Formula  Symmetry  System  Theory  Remark  Result  expt.
Na2InScSeS3  Pm  -  MACE-MPA-0 (machine-learned potential)  -  incompressibility 45 GPa  -
BaCaAg₂As₂  #164  +2% biaxial strain in the (11-20) plane, other dimensions held  DFT (r2SCAN)  -  lowest ω_opt(Γ) (< 0 if imaginary) 45.62 cm⁻¹  -
ordered Mg₀.₅Zn₀.₅S  #122  -  DFT (r2SCAN)  -  lowest ω_opt(Γ) (< 0 if imaginary) 102.7 cm⁻¹; mean high-frequency relative permittivity 4.507; zero-frequency electronic refractive index (directional average) 2.123; signed birefringence (n_ε − n_ω) 0.015  -
anticotunnite dilithium oxide  -  -2.4% biaxial strain in the (001) plane  DFT (PBEsol)  -  calculated bandgap energy 5.9 eV  unstrained Li2O (Fm-3m): band gap 8.0 eV
Ca₂NiAuN  #123  -  DFT (PBEsol)  -  volume 17 Å^3/atom  -
W₂RuNi  #123  -  DFT (r2SCAN)  -  in-plane ρλ product 9.062 10⁻¹⁶ Ω m²; c-axis resistivity–mean free path product 9.786 10⁻¹⁶ Ω m²  -
LaH₂I  #164  +1.8% shear strain between [11-20] and [0001]  vdW-DF3-opt2  -  calculated bandgap energy 2.1 eV  -
Sn₃CSi₆  #8  -  PET-OMAD-S (machine-learned potential)  doubtful: the cell and its end members may not have kept one structure  Sn₂Si₃–C₂Si₃ mixing energy (Cm endmembers as reference) 31.89 meV/atom  -
ordered AlAs₀.₅Sb₀.₅  #31  at 4.5 GPa  DFT (PBEsol)  -  lowest ω_opt(Γ) (< 0 if imaginary) 24.23 cm⁻¹; κ_l,avg (300 K) 15.62 W/m-K; mean phonon thermal conductivity κ_ph at 300 K, excluding phonon-isotope scattering 15.75 W/m-K  -
Mo₂IrAl₉  #149  -  DFT (r2SCAN)  -  ρ(300 K) 49 μΩ cm  -
orthorhombic nickel monogermanide  -  +3% uniaxial strain along [010]  SevenNet-0 (machine-learned potential)  -  volume 14 Å^3/atom  unstrained NiGe (Pnma): volume 13.40 Å³/atom (diffraction)
Sr₂ZnTe₂F₂  #115  +1.2% biaxial strain in the (100) plane  DFT (PBEsol)  -  calculated bandgap energy 1.6 eV  -